Formula & Symmetry & System & Theory & Remark & Result & lab value \\
\hline
K2PdH2 & I4/mmm & - & PET-OMat-S (machine-learned potential) & - & E$_{form}$ -0.27 eV/atom & - \\
Sc$_{2}$BiSbO$_{8}$ & Cmmm & - & PET-OMAD-S (machine-learned potential) & - & modulus of rigidity (Hill average) 80.07 GPa; aggregate Young's modulus Y (VRH) 206.6 GPa; ν$_{H}$ 0.290; aggregate compressional wave velocity V$_{P}$ 6.638 km/s; polycrystalline shear wave velocity 3.611 km/s; θ$_{D}$ from elastic constants 518.7 K & - \\
NbNiSn & P6$_{3}$/mmc & - & r²SCAN & - & unit-cell parameter a 4.403 Å; lattice parameter c 5.824 Å; crystallographic density D$_{x}$ 9.181 g/cm³; nearest-neighbor distance averaged over all atoms 2.665 Å & - \\
Bi2AsS & R-3m & - & GGA-PBEsol & - & volume 25.4 Å³/atom & - \\
GaAl$_{3}$N$_{4}$ & P$\bar{4}$3m & under biaxial strain of -1.5% in the (111) plane & PBEsol+D3 & - & theoretical minimum direct energy gap 3.270 eV & Al0.75Ga0.25N (alloy, wurtzite, P63mc): band gap = 5.25 eV (film, 300 K, deep-UV photoluminescence) \\
Mg$_{2}$SnPbS$_{2}$Se$_{2}$ & Cm & +2% axial strain in the [001] direction & GGA-PBEsol & doubtful & ε$_{s}$ 49.8 & - \\
CdMg$_{2}$Zn$_{2}$STe$_{4}$ & Cm & - & r²SCAN & - & E$_{form}$ -0.82 eV/atom & - \\
ZrHf$_{2}$TaN$_{4}$ & P2/m & - & SevenNet-0 (machine-learned potential) & without LO-TO splitting & highest-frequency Γ mode without LO–TO splitting 478 1/cm & - \\
NbAu$_{4}$ & I4/m & -2.4% axial strain in the [001] direction & r²SCAN & - & volume 17.4 Å³/atom & - \\
CaCsSCl & R3m & - & r2SCAN+rVV10 & - & E$_{form}$ -2.27 eV/atom & - \\
Ba2HgAuAs2 & P-6m2 & - & WC & - & DOS within ~0.2 eV of E$_{F}$ 0.653 states/eV per atom & - \\
2H-TaS$_{2}$ & - & - & HSE06+D3(BJ) & - & volume 18.0 Å³/atom & volume = 19.18 Å³/atom (diffraction) \\
Ga$_{3}$Al$_{2}$AsSb$_{4}$ & Imm2 & -1.5% axial strain in the [010] direction & HSE & - & theoretical minimum direct energy gap 0.964 eV; E$_{strain}$ 1.860 meV atom⁻¹; tension-positive uniaxial stress -1.440 GPa & - \\
BAl$_{2}$N$_{3}$ & Cc & under biaxial strain of +2% in the (100) plane & GGA-PBEsol & - & theoretical minimum direct energy gap 3.049 eV & - \\
HfNb$_{2}$Se$_{6}$ & P$\bar{3}$1m & - & r2SCAN+D3(BJ) & - & lowest zone-centre optic mode frequency (negative when imaginary) 83.51 1/cm & - \\
BaSr$_{2}$Ga$_{3}$Sn$_{3}$H$_{3}$ & R3 & - & rev-vdW-DF2 & - & theoretical minimum direct energy gap 0.364 eV & - \\